Calculated properties

Crystal	Symmetry	Theory	V_RPA [Å^3/atom]	expt.
HfOs	Pm-3m	the RPA on the volume (on r2SCAN's orbitals)	16.89	volume = 16.99 Å³/atom (diffraction)